First-principles data

## MgTiNi2Bi2 (space group I-42d)
PET-OMat-S (machine-learned potential) results
bulk elastic modulus: 87 GPa

## Al6AsSb5 (space group Pmm2), neutral As-on-Al antisite (site 4 of 4), 48-atom cell, from the pure elements
GGA-PBEsol results
E_f: 1.41 eV

## Ag2GaAlSe4 (space group I-4), Zn substituting for Al, 1 in 4
r²SCAN results
cell length a: 6.000 angstrom
c: 10.97 angstrom
average distance from the impurity site to the 4 nearest atoms: 2.435 angstrom
relative change in volume per atom: -0.121 %

## TlMnCl3 (space group Pnma), (010) slab, 5.6 Å thin film
PBEsol+DMFT results
maximum PM-phase persistent d-shell moment: 4.857 Bohr magnetons
largest unscreened (instantaneous) d-shell local moment: 4.871 Bohr magnetons

## RhPtGa4 (space group P4/mmm), Al_Ga, 1-in-16 replacement
HSE results
N(E) within ~0.4 eV of E_F: 0.376 states/eV per atom

## In2S3 (space group R-3c), Si substituting for In, 1 in 12
HSE results
calculated largest eigenvalue gap in the neighborhood of the Fermi level: 0.970 eV
calculated energy gap between occupied and unoccupied states: 0.000 eV
experiment: undoped In2S3 (I41/amd): band gap = 2.12 eV (powder, optical characterisation)

## Cs2Te3 (space group Immm), (100) slab, 4.4 Å thin film
r²SCAN results
average nearest-neighbor distance: 3.175 angstrom
film thickness measured between the outermost atomic centers: 2.591 angstrom
minimum interatomic distance: 2.763 angstrom

## Fr2KAlCl6 (space group Fm-3m)
GGA-PBEsol results
static ε_r: 7.6

## CoCu3Al5 (space group I-4m2)
EAM (force field) results
elastic constant C11: 109.3 GPa
elastic constant C12: 111.7 GPa
elastic constant C13: 89.69 GPa
elastic constant C33: 119.5 GPa
elastic constant C44: -25.47 GPa

## V3Zn3Al (space group P63/m), (0001) slab, 4.3 Å thin film
r²SCAN results
average nearest-neighbor distance: 2.552 angstrom
film thickness measured between the outermost atomic centers: 2.716 angstrom
minimum interatomic distance: 2.441 angstrom

## Sr2SbBr, (001) film, about 10 Å thick ({100} on the underlying cubic axes)
MS-B86bl results
CBM depth below vacuum: 2.39 eV

## CdHgZn3Se5 (space group Imm2), (100) surface, 4.1 Å film
HSE03 results
calculated E_g (direct): 2.410 eV

## CaLa2ZrO6 (space group P21/c), (010) slab, 6.0 Å thin film
GGA-PBEsol results
ionization potential (IP): 5.07 eV

## TiSi2C3 (space group Cm), Bi_Si (site 1 of 4), 1-in-16 replacement
DFT-LDA results
remark: doubtful: it includes the strain energy of another functional's geometry
substitution energy E_sub: 4.48 eV

## NiAu (space group P4/nmm), (001) surface, 13.9 Å film
GGA-PBEsol results
calculated VBM–CBM gap: 0.00 eV

## Rb2WClI3Br2 (space group Cm)
mBEEF results
remark: doubtful: the cell and its end members may not have kept one structure
enthalpy of mixing ΔH_mix from the I4mm end members Rb2WClBr5 and Rb2WClI5: -0.881 meV atom⁻¹

## Sc5PtIn4 (space group P4/mmm)
r²SCAN results
cell length a: 3.257 angstrom
c: 20.22 angstrom
density: 6.803 g/cm^3
average nearest-neighbor distance: 3.031 angstrom
minimum interatomic distance: 2.827 angstrom

## Li2HgBr4 (space group I-4)
PBEsol0 results
bulk elastic modulus: 13 GPa

## LaMn4Se8 (space group R-3m), neutral Va_Mn (site 2 of 2), periodic cell with 26 atoms
r²SCAN results
N(E) within ~0.4 eV of E_F: 0.442 states/eV per atom
spin polarisation near the Fermi level: 84.45 %
net spin magnetic moment per cell: 23 Bohr magnetons
maximum site-projected spin moment: 4.340 Bohr magnetons

## Ni2AuIn (space group P4/mmm)
AM05 results
remark: doubtful: the average over energy may be far from the value at the Fermi level itself, and can even change the other way
N(E) within ~0.4 eV of E_F: 0.588 states/eV per atom

## Pt2Si3 (space group P63/mmc), Cd_Pt, 1-in-12 replacement
HSE results
substitution energy E_sub: 3.61 eV

## Cd2HgZn2S5 (space group Cm), (010) slab, 7.9 Å thin film
r²SCAN+D3(BJ)-ATM results
ionization potential (IP): 6.16 eV

## Zr2Al3 (space group P4/m), (110) surface, 18.7 Å film
PET-OMAD-S (machine-learned potential) results
surface energy γ: 2.16 J/m2

## Cu2CdSiSe4 (space group Pmn21), Na substituting for Cd, 1 in 4
HLE16 results
calculated largest eigenvalue gap in the neighborhood of the Fermi level: 1.710 eV
calculated energy gap between occupied and unoccupied states: 0.000 eV

## Lu2Si2O7 (space group P21/m), neutral Va_O (site 5 of 5), 44-atom supercell, referenced to the pure elements
r²SCAN results
E_f: 6.25 eV

## CrPt5P (space group P4/mmm), neutral Va_Cr, periodic cell with 28 atoms
GGA-PBEsol results
N(E) within ~0.4 eV of E_F: 0.728 states/eV per atom
spin polarisation near the Fermi level: 58.27 %
net spin magnetic moment per cell: 8.008 Bohr magnetons
maximum site-projected spin moment: 2.756 Bohr magnetons

## CsVSe2 (space group C2/c), (001) slab, 5.3 Å thin film
DFT-LDA results
maximum site-projected spin moment: 2.260 Bohr magnetons

## TaNbP2 (space group Pc)
SevenNet-l3i5+D3(BJ) (machine-learned potential) results
Hill-averaged shear modulus G_H: 105.3 GPa
aggregate Young's modulus Y (VRH): 268.8 GPa
ν_VRH: 0.276

## Ti2Fe3Pt4 (space group C2/m)
r²SCAN results
formation energy per atom: -0.62 eV atom⁻¹

## Y2Sc2O (space group P4/mmm), In substituting for Sc (12-fold site), 1 in 12
GGA-PBEsol results
N(E) within ~0.4 eV of E_F: 1.056 states/eV per atom

## GdPd2Si3 (space group P6/mmm)
PET-OMat-S (machine-learned potential) results
elastic constant C44: 27.70 GPa
highest Γ-point phonon frequency of the simulation cell: 369.9 1/cm
ν_VRH: 0.342
speed of sound (longitudinal, polycrystalline): 4.735 km s⁻¹
S-wave velocity of the polycrystalline material: 2.320 km s⁻¹
Debye temperature Θ_D from the average sound velocity: 303.2 K

## NaTaN2 (space group I-42d), (110) surface, 3.8 Å film
HISS results
calculated E_g (direct): 2.736 eV